Crystal; Space group; Case; Functional; Remark; Result; experiment
TiZrSe₄; P2/m; -; HSE06+D3(BJ); -; volume per atom 22.0 Å3/atom; volume 23.13 Å³/atom (diffraction)
InRhZrMg; F4̄3m; -; rSCAN; -; calculated band gap 0.00 eV; -
C15 V₂Ta; -; -; DFT-r2SCAN; -; E_form -0.12 eV/atom; -
CaCdOTe; P63mc; -; SG4; -; "harmonic average of the effective mass of holes over crystal directions 0.238 m₀; VRH shear modulus G 22.72 GPa; VRH Young's modulus 59.52 GPa; elastic stiffness c11 84.93 GPa; elastic stiffness c12 40.63 GPa"; -
In₄N₃P; P3m1; -; DFT-r2SCAN; without LO-TO splitting; highest phonon wavenumber at q = 0 (without LO–TO splitting) 553 1/cm; -
AlRu₂Ge; P4/mmm; -; DFT (LDA); -; calculated band gap 0.00 eV; -
GaCd₂CuSe₄; I4̄; keeping the CuCd₂GaS₄ lattice; HSE12s; -; lowest zone-centre optic mode frequency (negative when imaginary) 21.85 1/cm; -
In₃AlS₄; Pm3̄m; -; DFT (LDA); -; volume per atom 20.3 Å3/atom; -
Sr2CaInN3; P4/mmm; -; BEEF-vdW; without LO-TO splitting; highest phonon wavenumber at q = 0 (without LO–TO splitting) 607 1/cm; -
CuPt-ordered AlInP₂; R3m; (0001) in-plane biaxial strain of -3%; SCAN+rVV10; -; "E(ε) − E(0) 23.27 meV atom⁻¹; avg. in-plane stress (+ = tension) -5.554 GPa"; -
YAgS2; P-421m; -; PET-MAD-S 1.6 (machine-learned potential); -; volume per atom 21.9 Å3/atom; -
HgNa₂SiS₂Se₂; Fmm2; -; DFT-HSE06; doubtful; harmonic average of the effective mass of holes over crystal directions 0.993 m₀; -
ZrHfAs₂S₂; Imm2; -; PET-MAD-S 1.6 (machine-learned potential); -; bulk modulus K 98 GPa; -
SnCa₂S₃; P3̄m1; -; DFT-PBEsol; -; "harmonic average of the effective mass of holes over crystal directions 0.406 m₀; VRH shear modulus G 36.69 GPa; VRH Young's modulus 91.75 GPa; elastic stiffness c11 104.2 GPa; elastic stiffness c12 31.73 GPa"; -
PtAuAg2; P4mm; -; DFT-PBEsol; -; volume per atom 16.2 Å3/atom; -
HRhS₂; Pmn2₁; -; HSE06+D3(BJ); without LO-TO splitting; highest phonon wavenumber at q = 0 (without LO–TO splitting) 2665 1/cm; -
BaPbF2Br2; P4mm; -; DFT-PBEsol; -; conduction-band effective mass 0.39 m₀; -
BiAg₂Cs; Pmmn; -; DFT-PBEsol; -; "D(E) averaged from about 0.4 eV below to about 0.4 eV above E_F 0.163 states/eV per atom; VRH shear modulus G 8.03 GPa; VRH Young's modulus 21.40 GPa; highest Γ-point phonon frequency of the simulation cell 169.1 1/cm; Hill-averaged Poisson ratio 0.333; polycrystalline longitudinal elastic wave velocity v_l 2.146 km s⁻¹"; -
Pd₂LaCaAs₂; P3̄m1; under uniaxial strain of +3.6% in the [112̄0] direction; DFT-PBEsol; -; volume per atom 21.4 Å3/atom; -
CaTi2O4-type Al₂MgO₄; -; +1% [001] uniaxial strain, lateral dimensions fixed; DFT-PBEsol; -; ε_s 15.1; unstrained Al2MgO4 (spinel, Fd-3m): static permittivity 8.4 (single crystal, 298 K, at 1 MHz)
MoCr₃Ti₂; R3̄m; -; DFT-HSE06; -; E_form 0.49 eV/atom; -
SnSi5; P3m1; -; DFT (LDA); -; "VRH shear modulus G 52.53 GPa; VRH Young's modulus 130.2 GPa; elastic stiffness c11 156.2 GPa; elastic stiffness c12 51.04 GPa; elastic stiffness c13 39.41 GPa; elastic stiffness c33 177.2 GPa"; -
OsRbCsO₂F₄; Cm; (001) in-plane biaxial strain of -1.5%; DFT-PBEsol; -; "E(ε) − E(0) 1.274 meV atom⁻¹; avg. in-plane stress (+ = tension) -0.781 GPa"; -
LaZnPO; R-3m; -4.5% uniaxial strain along [11-20]; r2SCAN+D3(BJ); -; volume per atom 17.8 Å3/atom; -